Simulation summary

Experimentally, Ni (Fm-3m) has a C12 of 153 GPa (fcc, 300 K), a C44 of 125 GPa (fcc), an ordered moment of 0.6 μB (for Ni, reduced to saturation at 0 K), a Poisson's ratio of 0.31 (polycrystal, 295 K), a longitudinal speed of sound of 5480 m/s and a transverse speed of sound of 2929 m/s (293 K, unmagnetized, soft). Calculations on face-centered cubic nickel with DFT (PBEsol) yield an elastic modulus C<sub>12</sub> of 183.1 GPa, an elastic modulus C<sub>44</sub> of 145.8 GPa, a max. atomic spin moment m<sub>s</sub> of 0.644 μB, a VRH Poisson's ratio of 0.299, a longitudinal sound velocity v<sub>l</sub> (polycrystalline) of 6.228 km s⁻¹ and a v<sub>t</sub> (polycrystal) of 3.332 km s⁻¹.

Calculations on tetragonal AuInSe<sub>2</sub> (No. 115) with DFT (LDA) yield a cell volume per atom of 27.1 Å³ per atom.

Calculations on tetragonal Lu<sub>3</sub>Mn<sub>2</sub>O<sub>7</sub> (No. 139) with PBE+U yield a max. atomic spin moment m<sub>s</sub> of 4.190 μB.

Calculations on a sheet of SnGeSb4Te8 (+1% uniaxial strain along a shortest lattice vector) with DFT (PBE) yield an electron band mass of 0.10 m_e.